Computed values

compound	space group	case	method	remark	result	measured
B₈CrMo	C2/m	at 9 GPa	PW91	-	density of electronic states g(E) within roughly 0.2 eV on either side of the Fermi level 0.097 states/eV per atom	-
O₂Sc₂Se	I-4m2	-	r2SCAN	-	hole conductivity effective mass (directional harmonic mean) 1.348 m0	-
Co₂Li₃Na₁₁O₉	P3	-	r2SCAN	-	computed Eg sampled on the k-grid (possibly larger than the full-zone gap, set to 0 when less than 0.1 eV) 0.64 eV	-
Ge₂NiPd₂Ru	P-6m2	-	RPBE	-	computed energy gap 0.00 eV	-
Al₂GaInP₄	R3m	-3% biaxial strain in the (0001) plane	PET-OMAD-S (machine-learned potential)	without LO-TO splitting	highest-frequency Γ mode without LO–TO splitting 465 cm⁻¹	-
Al₃BP₄	P-43m	-	GW (G0W0@PBE)	-	computed energy gap 1.72 eV	-
RbCl (rubidium chloride)	Pm-3m	+0.5% biaxial strain in the (110) plane	PBEsol	-	energy difference ΔE with respect to the unstrained lattice 0.107 meV per atom; average of the two in-plane principal stresses (tension taken as positive) 0.185 GPa	-
orthorhombic tridymite (silica)	C222₁	-2.4% uniaxial strain along [100]	HSE06@PBE	-	computed direct gap Eg,dir 7.402 eV	unstrained SiO2 (P42/mnm): optical gap = 8.75 eV (single crystal, 290 K, optical absorption threshold)